Calculated properties

HISS predicts that SmCsSe2 [R-3m] has a largest spin moment on one atom of 5.380 μB.

MS1 predicts that NaNdSe2 [R-3m] has a largest spin moment on one atom of 2.647 μB.

PBEsol predicts that RbCaVCl6 [P312] has a largest spin moment on one atom of 1.845 μB.

PBEsol gives the (010) surface of TbNbO4 [C2/c] (11.0 Å film) a largest spin moment on one atom of 5.882 μB.

HSE06+D3(BJ) gives a sheet of VOBr2 [Immm] (3 layers) a largest spin moment on one atom of 0.903 μB.

r²SCAN gives Cs2NaCeCl6 [Fm-3m] a largest spin moment on one atom of 0.989 μB.

HSE06 gives orthorhombic FeLuO₃ a largest spin moment on one atom of 4.180 μB. In experiments on FeLuO3 (P63cm), the ordered moment is 2.84 μB (for Fe, 6 K, neutron diffraction).

HSE12 gives a bismuth substitutional on silver (Bi_{Ag}) in delafossite silver indium oxide [#166] (1-in-7 replacement) (remark: doubtful: differences from other cells or methods may come from unequal k-meshes, smearings or other settings) a largest spin moment on one atom of 0.302 μB.

PBEsol gives the (001) surface of VZnO₃ [#2] (19.9 Å thick layer) a largest spin moment on one atom of 0.816 μB.

HSE06+D3(BJ) predicts that a sheet of VZrTe₄ [#10] (2-layer-thick film) has a largest spin moment on one atom of 1.936 μB.

HSE06 predicts that CdCeCsSe₃ [#63] has a largest spin moment on one atom of 0.990 μB.

HISS predicts that Ni₂MgSbO₆ [#146] has a largest spin moment on one atom of 1.611 μB.

r²SCAN predicts that ZnRhF6 [R-3] has a largest spin moment on one atom of 0.641 μB.

r²SCAN gives FeSr₂O₃ [#71] a largest spin moment on one atom of 3.593 μB. Experiment gives FeSr2O3 (phase not stated) an ordered moment of 3.1 μB (for Fe).

SCAN+rVV10 gives Mg16PSe15 [Imm2] a largest spin moment on one atom of 0.324 μB.

HSE06 gives a (010) film of NiSrF₄ (slab thickness of about 7 Å, indexed in the ordered cell, F atoms nearest the surface replaced with H) a largest spin moment on one atom of 1.698 μB.

LDA gives the (010) surface of BiFePb₂O₆ [#12] (11.3 Å thick layer) (remark: not the ground state) a largest spin moment on one atom of 2.169 μB.

HSE06 predicts that FeCd₄OTe₄ [#82] has a largest spin moment on one atom of 3.506 μB.

HISS gives CoCaO₂ [#65] a largest spin moment on one atom of 2.688 μB.

HISS predicts that the (101̄1) surface of Fe₂BaH₆ [#191] (6.2 Å thick layer) has a largest spin moment on one atom of 2.994 μB.

PBEsol predicts that Bi substituting for Ge in ZnGeO3 [Pnma] (1 in 8) has a largest spin moment on one atom of 0.130 μB.

PBEsol predicts that NiSrK₂N₆O₁₂ [#202] has a largest spin moment on one atom of 1.325 μB.

HSEsol predicts that VTi₃Hf₂N₆ [#6] has a largest spin moment on one atom of 1.968 μB.

r²SCAN gives KFeFCl2 [P4/mmm] a largest spin moment on one atom of 3.436 μB.